Simulation summary

Within DFT-HSE06, orthorhombic Y2LuN3 (space group Imm2) is found to have an average volume per atom of 17.7 Å^3/atom.
Within DFT-PBEsol, hexagonal NaICl2 (space group P63/mmc) (remark: without LO-TO splitting) is found to have a maximum zone-center phonon frequency (no LO-TO splitting) of 291 cm^-1.
trigonal CaRbSbI6 (space group P312) was studied in SG4 (remark: doubtful), where its hole eff. mass (directional harmonic avg.) equals 5.236 m_0.
cubic CuAu3 (space group Pm-3m) (ε_[111] = -3%, uniaxial) was studied in DFT-r2SCAN, where its average volume per atom equals 16.0 Å^3/atom. Experimentally, unstrained CuAu3 (Pm-3m) has a volume of 17.07 Å³/atom (diffraction).
tetragonal ordered Rb0.5Li0.5Cl (space group P4/nmm) (ε_[001] = +2.4%, uniaxial) was studied in DD-r²SCANH+SOC, where its calculated direct gap Eg,dir equals 8.605 eV.
Within r²SCANh, SrPbHf2O6 (space group Imm2) (-2% uniaxial strain along [001]) is found to have a calculated direct gap Eg,dir of 4.846 eV.
Within DFT-PBEsol, Ta4W2Ru3 (space group P-3m1) is found to have an average volume per atom of 15.8 Å^3/atom.
Li2Ni3Si (space group R-3m) was studied in DFT-HSE06, where its DOS within ~0.2 eV of EF equals 0.272 states/eV per atom, its GH equals 60.92 GPa, its Hill-averaged Young's modulus equals 155.3 GPa, its C11 equals 192.5 GPa, its C12 equals 64.71 GPa and its C13 equals 74.86 GPa.
monoclinic BaHBrCl (space group Pm) was studied in N12, where its effective mass of electrons equals 0.64 m_0.
Within DFT-r2SCAN, B2 AlRh (space group Pm-3m) is found to have an average volume per atom of 13.2 Å^3/atom.
trigonal Bi2STeCl2 (space group P3m1) ([0001] axis strained by +2%, remaining dimensions unchanged) was studied in DSH, where its calculated band gap equals 1.90 eV.
α-Li3BN2 (external pressure of 15 GPa) was studied in DFT-PBEsol (remark: without LO-TO splitting), where its maximum zone-center phonon frequency (no LO-TO splitting) equals 1798 cm^-1.
Within HSE03, L12 Fe3Ga (space group Pm-3m) (+2% biaxial strain in the (001) plane) is found to have a net spin moment of 2.12 μ_B/atom.
Within r²SCANh+SOC, trigonal In4P2AsSb (space group P3m1) (biaxial ε∥ = -1%, (0001) plane) is found to have an average volume per atom of 28.0 Å^3/atom.
In6Bi2SbTe2Se (space group Cm) was studied in DFT-r2SCAN (remark: doubtful: the cell and its end members may not have kept one structure), where its mixing enthalpy with respect to C2/m In6Sb3Te2Se and C2/m In6Bi3Te2Se equals -0.472 meV/atom.
trigonal Al2Mg2Se5 (space group P-3m1) was studied in r²SCAN+D3(BJ) (remark: without LO-TO splitting), where its maximum zone-center phonon frequency (no LO-TO splitting) equals 486 cm^-1.